First-principles data

HSE gives ordered Ga0.25Sc0.75N (space group #215) (on the lattice of GaY3N4) a calculated band gap of 2.56 eV.

GGA-PBEsol gives anti-NiAs-type niobium mononitride (+1% uniaxial strain along [0001]) (remark: without LO-TO splitting) an ω_max(Γ) of 652 cm⁻¹.

GGA-PBEsol predicts that Mg3Zn5O8 (space group P3m1) (P3m1 order with 38% unlike pairs) has a cell volume per atom of 11.8 Å^3/atom.

MACE-MPA-0 (machine-learned potential) gives gadolinia (space group #115) a cell volume per atom of 16.7 Å^3/atom. In experiments on Gd2O3 (Ia-3), the volume is 15.70 Å³/atom (diffraction).

B3LYP gives anatase TiO2 (space group I41/amd) (-2% biaxial strain in the (001) plane) a calculated minimum direct band gap of 4.427 eV. In the lab, unstrained TiO2 (anatase, I41/amd) shows a smallest direct gap of 3.5 eV.

GGA-PBE gives SrAg4CaO4 (space group C2) a CBM effective mass of 0.95 mₑ.

Stillinger-Weber (force field) gives zinc blende ZnS (+1% biaxial strain in the (001) plane) a wavenumber of the lowest-lying optical phonon at the Brillouin zone centre (negative if imaginary) of 469.2 cm⁻¹.

DFT-LDA gives h-BN (space group P63/mmc) (-1.5% uniaxial strain along [0001]) a calculated band gap of 3.28 eV. In the lab, unstrained BN (hexagonal, P63/mmc) shows a band gap of 6.4 eV (approximate).

GGA-PBEsol gives C1 N3 Ti4 (space group #12) (+1.2% biaxial strain in the (001) plane) an electronic DOS in a window of about ±0.2 eV centered on the Fermi energy of 0.363 states/eV per atom, an E_strain of 5.183 meV atom⁻¹ and a half-trace of the in-plane stress tensor (compression negative) of 7.362 GPa.

r²SCAN predicts that K1 La1 O6 Ru2 (space group #121) (-0.75% biaxial strain in the (001) plane) has a magnetic moment per atom of 0.40 μB/atom.

GGA-PBE gives Bi1 Cd4 O4 Y1 (space group #123) (remark: doubtful) a polycrystalline Poisson's ratio ν (Hill average) of 0.363, a transverse elastic wave velocity in the polycrystal of 1.715 km/s and a Debye temperature from elastic wave velocities of 215.5 K.

PBE+D3(BJ) gives W4S7Se (space group P3m1) (-1% biaxial strain in the (0001) plane) a CBM effective mass of 0.51 mₑ.

DFT-LDA predicts that Ga1 Sb1 Se2 Te1 (space group #6) has an electronic DOS in a window of about ±0.2 eV centered on the Fermi energy of 0.319 states/eV per atom.

GGA-PBEsol predicts that Ba2LiScO4 (space group P4/mmm) has a ΔHf of -2.75 eV/atom.

PBE+D3(BJ) gives ordered ZrS1.25Se0.75 (space group #6) a mean distance between the zirconium site and the 6 closest atoms of 2.627 Å.

GGA-PBE predicts that ilmenite-type ZnSnO3 (space group R-3) has a cell volume per atom of 12.0 Å^3/atom.